Calculated properties

Measurements on SbSeI (Pnma) find a = 8.708, b = 4.131, c = 10.422 Å (on the paper's own axes). Measurements on unstrained SbSeI (Pnma) find a density of 5.88 g/cm³ (298 K, X-ray). When SbSeI (Pnma) (+0.75% biaxial strain in the (001) plane) is calculated with r²SCAN+D3(BJ), the unit-cell edge length a is 8.902 Å, the b-axis lattice constant is 4.170 Å, the length of lattice vector c is 10.46 Å, the ρ_calc is 5.606 g/cm^3, the average nearest-neighbor distance is 2.790 Å and the shortest Se–X distance (X in the first shell) is 2.617 Å.
When TaW3Cu2 (Cmmm) (-1.5% [010] uniaxial strain) is calculated with EAM (force field) (remark: doubtful: it relaxed to a cell whose proportions differ from the given one's by over 8%), the strain energy E_s is 2.789 meV atom⁻¹ and the uniaxial stress (tension positive) is -3.878 GPa.
When C6H6INO (P2_1) (P = 1.5 GPa) is calculated with r²SCAN+D3(BJ) (remark: doubtful: the cell isn't fully relaxed), the mean atomic volume is 10.4 Å³ per atom.
In the lab, NiMoO4 (P2/c) shows a band gap of 1.7 eV (polycrystal, 295 K, optical reflectance edge). When wolframite-type nickel(II) molybdate is calculated with GW (G0W0 from r²SCAN), the computed band-gap energy is 2.66 eV.
We ran PBE0 on ordered Mo0.25W0.75Te2 (Imm2) and found that its computed band-gap energy is 1.90 eV.
We ran HSE06+D3(BJ) on PtSn2Nb2S10 (P-3m1) (P = 4 GPa) and found that its computed band-gap energy is 0.00 eV.
When Nb2Mo2CN2 (Imm2) is calculated with SevenNet-0 (machine-learned potential), the formation energy from the elements is -0.56 eV atom⁻¹.
We ran rev-vdW-DF2 on SnPt3S8 (C2/m) ((100)-plane biaxial strain: +2.4%, cell clamped out of plane) and found that its hole effective mass (harmonic mean over directions) is 0.829 m_e, its strain energy E_s is 14.89 meV atom⁻¹ and its average in-plane stress (tensile positive) is 4.983 GPa.
When KBa2O6I (Fm-3m) is calculated with HSE06 (remark: doubtful), the hole effective mass (harmonic mean over directions) is 2.405 m_e.
We ran vdW-DF3-opt2 on Ni2AgIn4 (R-3m) and found that its density of states within about 0.2 eV of the Fermi energy is 0.475 states/eV per atom.
We ran r²SCAN on CoIn2TiO6 (R3) and found that its maximum site-projected spin moment is 2.664 μB.
We ran GGA-PBEsol on MnSi6 (Cmcm) (keeping the MnAl6 lattice) and found that its density of states within about 0.4 eV of the Fermi energy is 0.606 states/eV per atom, its spin polarization P close to the Fermi level is 3.21 % and its maximum site-projected spin moment is 1.327 μB.
We ran HSE06+D3 on C6H6S6 (P2_1/c) (P = 6 GPa) and found that its first-shell C bond distance (max.) is 1.092 Å and its volume strain ε_V is -22.54 %.
We ran r²SCAN+rVV10 on Sr3GeH2 (Cmcm) and found that its mean atomic volume is 25.1 Å³ per atom.
When cobalt distannide (I4/mcm) is calculated with vdW-DF3-opt2, the density of states within about 0.2 eV of the Fermi energy is 0.508 states/eV per atom.
We ran LDA on ordered SnSe0.8Te0.2 (I4/mmm) (remark: doubtful: it includes the strain energy of another functional's geometry) and found that its formation energy from the elements is -0.42 eV atom⁻¹.
When AgI4 (C2/m) is calculated with r²SCAN+D3(BJ), the ρ_calc is 4.925 g/cm^3, the average nearest-neighbor distance is 2.821 Å, the unit-cell edge length a is 7.828 Å, the b-axis lattice constant is 15.40 Å, the length of lattice vector c is 7.059 Å and the lattice angle β of the conventional cell is 102.8 degrees.
When MnFe8Pd3 (Pmmm) is calculated with GGA-PBEsol, the net magnetization is 2.19 μB/atom.
When LiIn7 (Fm-3m) is calculated with r²SCAN, the ρ_calc is 6.781 g/cm^3, the average nearest-neighbor distance is 3.274 Å, the unit-cell edge length a is 9.260 Å and the average distance from the Li site to its 12 nearest neighbors is 3.274 Å.
When LaLu2Ni4Zn2 (C2/m) is calculated with GGA-PBEsol, the density of states within about 0.2 eV of the Fermi energy is 0.649 states/eV per atom.
We ran HSE06 on Sc4SiSe3 (Cmmm) and found that its formation energy from the elements is -1.60 eV atom⁻¹.
When B4P3As (P3m1) (shear strain of +1.2% between the [11-20] and [1-100] directions) is calculated with PET-OMat-S (machine-learned potential), the strain energy E_s is 0.792 meV atom⁻¹ and the τ_shear is 1.744 GPa.
When Cd4MgBeSe4Te2 (Pmm2) (at 3 GPa) is calculated with r²SCAN, the mean atomic volume is 26.9 Å³ per atom.
We ran r²SCAN-L on La2TiZnAs2O2 (P-4m2) (+0.75% [100] uniaxial strain) and found that its density of states within about 0.2 eV of the Fermi energy is 0.530 states/eV per atom.
When NaHgSe (C2/m) is calculated with PET-MAD-S 1.6 (machine-learned potential), the G_VRH is 6.55 GPa, the aggregate Young's modulus Y (VRH) is 17.12 GPa, the polycrystalline Poisson's ratio ν (Hill average) is 0.307, the longitudinal acoustic velocity (polycrystalline average) is 2.011 km s⁻¹, the speed of sound (shear waves, polycrystal) is 1.062 km s⁻¹ and the Debye temperature from elastic constants is 115.3 K.
When ordered Mg0.75Zn0.25O (Pmmm) ((100)-plane biaxial strain: +1%) is calculated with HSE06@PBE, the computed band-gap energy is 4.81 eV.
We ran GGA-PBEsol on VNi (P4/mmm) and found that its density of states within about 0.4 eV of the Fermi energy is 0.945 states/eV per atom, its G_VRH is 91.57 GPa, its aggregate Young's modulus Y (VRH) is 242.1 GPa, its elastic stiffness coefficient c11 is 416.7 GPa, its elastic stiffness coefficient c12 is 95.51 GPa and its elastic stiffness coefficient c13 is 160.8 GPa.
When CuNbO3 (P2_1/c) ((001)-plane biaxial strain: -1%) is calculated with HLE16, the median energy of optical transitions is 3.633 eV.
When LiCoF4 (Cmmm) is calculated with PBEsol+DMFT (remark: not the ground state), the maximum PM-phase persistent d-shell moment is 3.805 μB and the maximum equal-time d-shell moment is 3.827 μB.
We ran r²SCAN on Ca2LuPt7P3 (I-4m2) and found that its mean atomic volume is 17.3 Å³ per atom.
We ran rVV10 on C8H5NiS5 (P2_1) (P = 1.5 GPa) and found that its net magnetization is 0.05 μB/atom.
We ran r²SCAN on La3Pd2 (I4/mmm) (remark: doubtful: it relaxed to a cell whose proportions differ from the given one's by over 8%) and found that its density of states within about 0.2 eV of the Fermi energy is 1.174 states/eV per atom.